We ran LDA on tetragonal Ni2 Pd1 Si3 (P4mm, tetragonal) (-2% uniaxial strain along [100]) and found that its density of electronic states g(E) within roughly 0.4 eV on either side of the Fermi level is 0.274 states/eV per atom, its energy relative to the unstrained structure is 0.435 meV per atom and its uniaxial stress (+ tensile, − compressive) is -0.513 GPa. When nickeline (NiAs) (P6₃/mmc, hexagonal) (-3% biaxial strain in the (0001) plane, other dimensions held) is calculated with PBEsol, the mean distance to the closest neighbouring atom is 2.366 angstrom, the min. As–1NN distance is 2.366 angstrom and the distance from As to its farthest first-shell neighbor is 2.366 angstrom. We ran LDA on rhombohedral Bi1 Se2 Tl1 (R3̄m, rhombohedral) and found that its mean atomic volume is 29 Å3/atom. When Mg3Zn5O8 (P3m1) (P3m1 order with 25% unlike pairs) is calculated with rSCAN (remark: doubtful: it includes the strain energy of another functional's geometry), the ΔHf is -2.2 eV atom⁻¹. When orthorhombic ordered Ge₀.₂₅Sn₀.₇₅O₂ (Cmmm, orthorhombic) is calculated with rigid-ion Morse (force field), the mean atomic volume is 11 Å3/atom. When cubic Au3 Sn1 (Fm3̄m, cubic) (on the lattice of Au3Pb) is calculated with PBEsol, the density of electronic states g(E) within roughly 0.2 eV on either side of the Fermi level is 0.197 states/eV per atom and the mean magnitude of the group velocity on the Fermi surface is 11.60 10⁵ m/s. When trigonal Cd4 Mg2 S5 Se1 (P3m1, trigonal) is calculated with MACE-MPA-0+D3(BJ) (machine-learned potential), the mean atomic volume is 25 Å3/atom. We ran WC on cubic Hg1 Te1 (F4̄3m, cubic) and found that its energy relative to the P3221 phase is -25.94 meV per atom. When a nanosheet of ordered Zn₀.₅Hg₀.₅Br₂ (+3.6% biaxial strain in its plane) is calculated with LDA (remark: doubtful), the conduction-band effective mass is 0.36 m_e. When ScAlN2 (Pna21) (at 9 GPa) is calculated with PBE, the calculated density is 3.632 g/cm³, the mean distance to the closest neighbouring atom is 1.917 angstrom and the minimum pair distance r_min around Al sites is 1.857 angstrom. When MgAl (Fd-3m) is calculated with PBE (remark: doubtful), the ΔE vs. R3̄m order is -0.175 meV per atom. We ran GW (G0W0@PBE) on HfTiZr2O8 (P-42m) (+3% uniaxial strain along [001]) and found that its calculated band-gap energy is 4.9 eV. Measurements on unstrained SrTiO3 (I4/mcm) find a volume of 11.84 Å³/atom (diffraction). We ran LDA on tetragonal SrTiO₃ (+2% uniaxial strain along [001]) and found that its mean atomic volume is 12 Å3/atom. When tetragonal Co1 Ni1 Si2 (P4/mmm, tetragonal) (on the lattice of CoPdSi2) is calculated with PBE, the magnetic moment per atom is 0.1 μB/atom. We ran PBE on YCrO3 (Pnma) (+1.2% shear strain between [100] and [001]) (remark: not the ground state) and found that its magnetic moment per atom is 0.6 μB/atom. We ran PBE on rhombohedral Be3 Mg1 S2 Se2 (R3m, rhombohedral) and found that its mh* (harmonic average over directions) is 0.569 m_e. In the lab, Cl1 Li1 (NaCl structure, Fm-3m) shows a band gap of 9.4 eV. When hexagonal Cl1 Li1 (P6₃/mmc, hexagonal) is calculated with HSE06@PBE, the calculated band-gap energy is 6.4 eV. When MoSSe (P-6m2) (-2.4% uniaxial strain along [1-100]) is calculated with PBE+D3(BJ), the lowest zone-center optical phonon frequency (negative if imaginary) is 32.98 cm^-1. We ran GW (G0W0@PBE) on Al2SeS (P-3m1) (on the lattice of Ga2SeS) and found that its calculated band-gap energy is 1.9 eV. When tetragonal Al1 Co1 Ti2 (P4/mmm, tetragonal) is calculated with PET-OMat-S (machine-learned potential), the polycrystalline shear modulus in the Voigt-Reuss-Hill approximation is 39.81 GPa, the Young's modulus (Voigt–Reuss–Hill average) is 108.0 GPa, the elastic stiffness constant C11 is 178.5 GPa, the elastic stiffness constant C12 is 73.45 GPa, the elastic stiffness constant C13 is 118.5 GPa and the elastic stiffness constant C33 is 154.1 GPa. When monoclinic Ge1 Ir3 Pd1 Si3 (Pm, monoclinic) is calculated with PET-OMat-S (machine-learned potential) (remark: without LO-TO splitting), the highest-frequency Γ mode without LO–TO splitting is 406 cm^-1. Experiment gives S2 Si1 (I-42d) a volume of 21.34 Å³/atom (diffraction). When hexagonal S2 Si1 (P6₃/mmc, hexagonal) is calculated with PBE, the mean atomic volume is 39 Å3/atom. Experiment gives Nb1 P1 (I41md) a bulk modulus of 207 GPa (synchrotron XRD in a diamond anvil cell). When tetragonal Nb1 P1 (I4₁md, tetragonal) is calculated with PBE, the compression modulus is 188 GPa. We ran PET-OMat-S (machine-learned potential) on orthorhombic Hf3 Si8 V1 (C222, orthorhombic) and found that its ΔHf is -0.4 eV atom⁻¹. In the lab, CdTe (F-43m) shows a volume of 34.01 Å³/atom (diffraction). When wurtzite CdTe is calculated with LDA, the mean atomic volume is 33 Å3/atom. When a nanosheet of Hf1 S1 Te1 (+2.4% biaxial strain in its plane) is calculated with PBE, the E_vac − E_CBM is 4.6 eV. When tetragonal Be1 P4 Si2 Sn1 (I4̄, tetragonal) (at 4 GPa) is calculated with PBE, the cell parameter a is 5.374 angstrom, the length of lattice vector c is 10.29 angstrom, the calculated density is 3.440 g/cm³, the mean distance to the closest neighbouring atom is 2.229 angstrom and the ⟨d⟩ from the Sn site to its 4 NNs is 2.583 angstrom. When monoclinic Li1 O3 Zn2 (C2/c, monoclinic) (-1.6% uniaxial strain along [010]) is calculated with PBEsol, the mean atomic volume is 9 Å3/atom. We ran LDA on rhombohedral O3 Se1 Sn2 (R3̄m, rhombohedral) and found that its calculated band-gap energy is 1.5 eV. When cubic Ag1 In5 S8 (F4̄3m, cubic) (+2% biaxial strain in the (001) plane) is calculated with PW91, the energy relative to the unstrained structure is 2.515 meV per atom and the ⟨σ∥⟩ (tension positive) is 0.828 GPa. In the lab, MnF2 (P42/mnm) shows a = 4.873 Å (rutile) and a density of 3.891 g/cm³ (298 K). When rutile-type MnF₂ is calculated with PBEsol, the cell parameter a is 4.852 angstrom, the length of lattice vector c is 3.277 angstrom, the calculated density is 4.000 g/cm³ and the mean distance to the closest neighbouring atom is 2.080 angstrom. In the lab, O2 Si1 (P42/mnm) shows an optical gap of 8.75 eV (single crystal, 290 K, optical absorption threshold). We ran r2SCAN0 on orthorhombic O2 Si1 (Pccn, orthorhombic) and found that its calculated minimum direct band gap is 8.651 eV.